Simulation summary

formula	space group	system	method	remark	average volume per atom [Å3/atom]	experiment
trigonal ordered Hf0.25Zr0.75Se2	#164	-	GFN1-xTB (tight binding)	doubtful: it relaxed to a cell whose proportions differ from the given one's by over 8%	25	-
Cu4SnP10	R3m	-	MACE-MPA-0 (machine-learned potential)	-	18	-
ε-iron monosilicide	#198	-	PBEsol	-	11	-
NbMoCSi	R3m	-3.6% biaxial strain in the (11-20) plane	r2SCAN	-	13	-
orthorhombic TiWO4	#65	-	r2SCAN	-	11	-
HgMg3S2Se2	P3m1	-3% biaxial strain in the (11-20) plane	r2SCAN	-	25	-
Ge3Si3N8	P-6	+3.6% biaxial strain in the (0001) plane	PBE	-	12	-
cubic CuIr	#221	-	PBEsol	-	13	-
antifluorite potassium telluride	-	-	WC	-	45	volume 45.15 Å³/atom (diffraction)
ZnTe	P63mc	-	PET-MAD-S 1.6+D3(BJ) (machine-learned potential)	-	28	ZnTe (F-43m): volume 28.22 Å³/atom (diffraction)
face-centered cubic palladium	-	-2% biaxial strain in the (001) plane	PBE	-	15	unstrained Pd (Fm-3m): volume 14.71 Å³/atom (diffraction)
BaPbTi2O6	I4mm	+2% biaxial strain in the (110) plane	PBEsol	doubtful: it relaxed to a cell whose proportions differ from the given one's by over 8%	13	-
monoclinic ordered Sn0.6Ge0.1Si0.3	#8	-	GFN1-xTB (tight binding)	-	28	-
trigonal VZrN2	#164	-3% biaxial strain in the (0001) plane	SevenNet-l3i5 (machine-learned potential)	-	10	-
CuAu I	-	-	PBE	-	15	volume 14.39 Å³/atom (diffraction)
tetragonal Sn2Pt2Y	#139	-	PET-OMat-S (machine-learned potential)	-	23	-